Simulation summary

## titanium niobium carbide (TiNbC) (P-3m1, #164), 2 + 2 superlattice
DFT (r2SCAN) results
calculated energy band gap: 0.0 eV

## Pb4Cd2Se3S3 (Pmmm, #47), 1 + 1 superlattice
LC-ωPBE+SOC results
calculated energy band gap: 4.1 eV

## vanadium cobalt silicide (VCoSi) (P6_3/mmc, #194)
hybrid DFT (HSE06) results
calculated energy band gap: 0.0 eV

## RuIrNi4Al2C (P4/mmm, #123), 2 + 2 superlattice
DFT (LDA) results
calculated energy band gap: 0.0 eV

## Bi2TaNbO8 (P-1), 2 + 2 superlattice
DD-r²SCANH results
calculated energy band gap: 3.8 eV

## ruthenium silicide (RuSi2) (P4/mmm, #123)
hybrid DFT (HSE06) results
calculated energy band gap: 0.0 eV

## beta-cristobalite-type GeO2 (I-42d, #122)
MS0 results
calculated energy band gap: 4.4 eV
measured: GeO2 (rutile, P42/mnm): band gap 4.6 eV (single crystal, spectroscopic ellipsometry)

## SrInSnH (P3m1)
B3LYP results
calculated energy band gap: 1.3 eV

## eta-AuSn4 (Ccce, #68)
AM05 results
calculated energy band gap: 0.0 eV

## ordered Ta0.5Nb0.5N (Pmm2, #25), 1 + 1 superlattice
hybrid DFT (HSE06) results
calculated energy band gap: 0.0 eV

## niobium aluminum antimonide (Nb6AlSb) (Pm-3, #200), 1 + 1 superlattice
DFT (PBEsol) results
calculated energy band gap: 0.0 eV

## NiPtO4 (P-3m1), 2 + 2 superlattice
rVV10 results
calculated energy band gap: 0.3 eV